LaSbO3 [P21/m] by DFT (PBE) (remark: doubtful) → calculated minimum vertical band gap 2.055 eV
VS [P-6m2] by MS2 → V/N 13.2 Å^3/atom; vs observed: VS (P63/mmc): volume 14.21 Å³/atom (diffraction)
Fe₅Co₄Ni [#65], +2.4% isotropic strain within the (001) plane by RPBE → total magnetic moment per atom 2.15 Bohr magnetons per atom; vs observed: unstrained Fe5Co4Ni (alloy, Im-3m): saturation moment per atom 2.126 μB (300 K, VSM saturation at room temperature)
Ca₂LaFeO₆ [#148], -1.2% isotropic strain within the (0001) plane by DFT (PBE) → unit-cell edge length a 5.799 Å, length of lattice vector c 13.71 Å, crystal density 4.629 g cm⁻³, mean distance to the closest neighbouring atom 2.021 Å, smallest first-neighbour distance of iron 1.881 Å, longest Fe bond length in the first coordination shell 1.881 Å
TaNbMo₃Mn [#160] by MACE-MPA-0 (machine-learned potential) → lowest zone-center optical phonon frequency (negative if imaginary) 101.3 cm^-1
TlAlSb2 [P-4m2] by DFT-LDA → formation energy 0.03 eV/atom
CdI2-type stannic selenide, -2% isotropic strain within the (0001) plane by DFT (r2SCAN) → calculated minimum vertical band gap 1.425 eV; vs observed: unstrained SnSe2 (CdI2 type, P-3m1): smallest direct gap 1.97 eV (single crystal, 77 K, allowed direct transitions, optical absorption edge)
ordered WSe₀.₇₅Te₁.₂₅ [#156], (0001) plane strained biaxially by +1.6%, remaining dimensions unchanged by rev-vdW-DF2 → mean distance to the closest neighbouring atom 2.658 Å, smallest first-neighbour distance of tungsten 2.580 Å, longest W bond length in the first coordination shell 2.740 Å
wurtzite boron monophosphide [#186] by PBE+D3 → calculated minimum vertical band gap 2.749 eV; vs observed: BP (F-43m): smallest direct gap 4.25 eV (film, photo- and electroreflectance)
Na₂PdC₂ [#164], +2% isotropic strain within the (0001) plane by DFT (PBEsol) → V/N 18.6 Å^3/atom
ordered Zr₀.₇₅Hf₀.₂₅O₂ [#123], at 6 GPa by DFT (r2SCAN) → unit-cell edge length a 3.567 Å, length of lattice vector c 10.09 Å, crystal density 7.505 g cm⁻³, mean distance to the closest neighbouring atom 2.183 Å, smallest first-neighbour distance of hafnium 2.179 Å, longest Hf bond length in the first coordination shell 2.179 Å
HfZrS2Se2 [Pm] by PBE+D3(BJ) → unit-cell edge length a 5.903 Å, lattice constant b 3.677 Å, length of lattice vector c 6.354 Å, crystal density 5.921 g cm⁻³, mean distance to the closest neighbouring atom 2.581 Å, cell angle beta (conventional cell) 90.05 deg
SrCaHf2O6 [P4/mmm] by LDA+U → V/N 13.3 Å^3/atom
wurtzite zinc monoxide [#186], +2.4% strain applied along the [0001] axis by DFT (PBE) → unit-cell edge length a 3.263 Å, length of lattice vector c 5.433 Å, crystal density 5.394 g cm⁻³, mean distance to the closest neighbouring atom 2.008 Å, smallest first-neighbour distance of oxygen 2.008 Å, longest O bond length in the first coordination shell 2.022 Å; vs observed: unstrained ZnO (wurtzite, P63mc): a = 3.249, c = 5.204 Å; unstrained ZnO (zincite, P63mc): density 5.61 g/cm³
ordered PbS₀.₅Se₀.₅ [#123], -2% strain applied along the [001] axis by DFT (PBEsol) → E_strained − E_unstrained 5.222 meV/atom, uniaxial tensile stress (negative in compression) -3.158 GPa
inverse spinel magnesium gallium oxide [#74], uniaxially strained by -2.4% along [010], zero transverse strain by DFT (r2SCAN) → E_strained − E_unstrained 6.744 meV/atom, uniaxial tensile stress (negative in compression) -9.097 GPa